tetragonal YFe4Pd2 (P42/mnm), double counting: fixed, kelvin: 600; PBEsol+DMFT at 600 K with a fixed double counting, paramagnetic; gap in the paramagnetic DMFT spectral function 0.0 eV; largest screened local moment along one axis from paramagnetic DMFT 2.4 μB; maximum instantaneous local moment along a single axis (DMFT) 2.68 μB
rhombohedral LuOCl (R-3m); DD-r2SCANH with spin-orbit coupling; lowest direct band-to-band transition energy minus band gap in DD-r2SCANH 0.28 eV
OH3Br (R3m); DFT-PBE; density ρ 1.95 g/cc; decomposition energy (negative if stable) -36 meV atom⁻¹; cohesive energy per atom 3.06 eV per atom
CsCl-type LaTl (Pm-3m); derived from the RPA on formation and cohesion (on PBEsol's orbitals); E_form(RPA) of the compound, normalized to one Tl atom -0.93 eV
Sc2Al4O9 (P-3c1); DFT-r2SCAN; ΔH_f -3.4 eV per atom
Y2BrCl2 (C2/m); HSEsol; computed minimum direct energy gap 1.30 eV; density ρ 4.15 g/cc; decomposition energy (negative if stable) 10 meV atom⁻¹
cubic K2NaYF6; DFT-r2SCAN; computed E_gap 7.3 eV
cubic AgNbO3 (Pm-3m); r2SCANh; volume 12 Å3/atom [measured: AgNbO3 (Pbcm): volume = 12.15 Å³/atom (292 K, diffraction)]
GaCr2VO6 (R3); r2SCAN+rVV10; magnetic moment 0.2 Bohr magnetons per atom
rhombohedral Be3GaAsTe3 (R3m); DFT-HSE06; computed E_gap 2.1 eV
cubic Fe2CoIr (Fm-3m); DFT-r2SCAN; magnetic moment 2.3 Bohr magnetons per atom
rhombohedral LiRhF6 (R-3); DFT-PBE; ΔH_f -1.8 eV per atom
monoclinic MnFeIn2O6 (Pc); r2SCAN+U; ΔH_f -1.9 eV per atom
tetragonal Fe2As (P4/nmm); DFT-r2SCAN; magnetic moment 1.1 Bohr magnetons per atom
trigonal SrNiOsO6 (P312); r2SCAN+U; ΔH_f -1.7 eV per atom
LiMgBO3 (C2/c); PBE0; magnetic moment 0.0 Bohr magnetons per atom